trigonal W4S3Se5 (space group P3m1), P3m1 ordering, 10% unlike pairs; PBE+D3(BJ); density ρ: 8.974 g/cm3; mean nearest-neighbour distance: 2.483 Å; lattice parameter a: 3.231 Å; c-axis length: 25.10 Å
MoFe2Al (space group I4/mmm), +2.25% biaxial strain in the (001) plane; DFT-LDA; magnetic moment: 0.00 μB/atom
hexagonal tungsten mononitride (WN) (space group P6_3/mmc); GGA-PBE; density ρ: 16.04 g/cm3; mean nearest-neighbour distance: 2.196 Å; lattice parameter a: 2.854 Å; c-axis length: 5.808 Å; closest interatomic contact involving tungsten: 2.196 Å [expt.: WN (hexagonal, P-6m2): density 15.94 g/cm³]
rhombohedral SiGe (space group R-3m); PET-OMat-S (machine-learned potential); lowest zone-center optical phonon frequency (negative if imaginary): 82.51 cm^-1
tetragonal KYSn2O6 (space group P4/mmm); r2SCAN meta-GGA; formation energy from the elements: -2.31 eV atom⁻¹
trigonal In4Al2P3Sb3 (space group P3m1); GGA-PBEsol; formation energy from the elements: -0.13 eV atom⁻¹
trigonal Mo4SSe7 (space group P3m1), -1.6% equibiaxial strain in (0001); optB88-vdW; calculated electronic band gap: 0.63 eV
orthorhombic TiTa (space group Cmmm), +2.4% axial strain in the [100] direction; GGA-PBEsol; calculated electronic band gap: 0.00 eV
tetragonal LiLaP2O7 (space group I-4m2); DFT-LDA; density ρ: 4.726 g/cm3; mean nearest-neighbour distance: 1.783 Å; lattice parameter a: 3.330 Å; c-axis length: 20.27 Å; average distance from the P site to its 5 nearest neighbors: 1.692 Å
ReO3-type scandium fluoride; r2SCAN meta-GGA; formation energy from the elements: -4.26 eV atom⁻¹ [expt.: formation enthalpy -389.4 kcal/mol, or -4.222 eV/atom (298 K)]
Pd2SnGe (space group Pmn21), -3% uniaxial strain along [100], other dimensions held; r2SCAN meta-GGA; mean nearest-neighbour distance: 2.564 Å; shortest center-to-vertex distance in the Sn coordination polyhedron: 2.668 Å; maximum distance from Sn to its first-shell neighbors: 3.078 Å
orthorhombic AuFeOTe (space group Cmme), -1.5% equibiaxial strain in (001); GGA-PBE; largest local spin magnetic moment μ_spin: 3.108 μB; strain energy: 4.748 meV/atom; mean biaxial stress (tension positive): -2.757 GPa
rhombohedral ZnRuP2 (space group R3m); GGA-PBEsol; formation energy from the elements: -0.02 eV atom⁻¹
monoclinic hafnium titanate (HfTiO4) (space group Pc), -1% axial strain in the [100] direction; GGA-PBE; maximum distance from O to its first-shell neighbors: 2.180 Å; ⟨ε⊥⟩: 0.310 %
monoclinic Na2WMn3O8 (space group C2/c); PBE+U; volume: 13.1 Å3/atom
trigonal YScGaN3 (space group P3m1); GGA-PBE; lowest zone-center optical phonon frequency (negative if imaginary): 82.04 cm^-1; ε∞ (isotropic average): 9.693
ZnCo2Ge (space group Fm-3m); DFT-LDA (remark: without LO-TO splitting); top zone-centre optical mode: 257 cm^-1
Ti4Co7Ge6 (space group Im-3m); PBE+rVV10L; density of electronic states g(E) within roughly 0.4 eV on either side of the Fermi level: 0.679 states/eV per atom
rhombohedral GeSi7 (space group R3m), -1.5% equibiaxial strain in (0001); GFN1-xTB (tight binding); calculated electronic band gap: 0.35 eV
monoclinic SnSi7C8 (space group Cm), +1.5% shear deformation between [001] and [010]; CHGNet 0.3.0+D3(BJ) (machine-learned potential); strain energy: 0.335 meV/atom; shear stress τ: 0.715 GPa
tetragonal IrRh (space group P4/mmm), -1.5% equibiaxial strain in (001); GGA-PBE (remark: without LO-TO splitting); top zone-centre optical mode: 210 cm^-1
monoclinic silica (SiO2) (space group C2), -1% axial strain in the [010] direction; GGA-PBEsol; volume: 17.1 Å3/atom [expt.: unstrained SiO2 (P3221): volume 13.03 Å³/atom (diffraction)]
ScPbAsI2 (space group P-6m2); optB88-vdW (remark: without LO-TO splitting); top zone-centre optical mode: 289 cm^-1
orthorhombic Cd2SbVAs4 (space group Pmm2); GGA-PBEsol (remark: without LO-TO splitting); top zone-centre optical mode: 347 cm^-1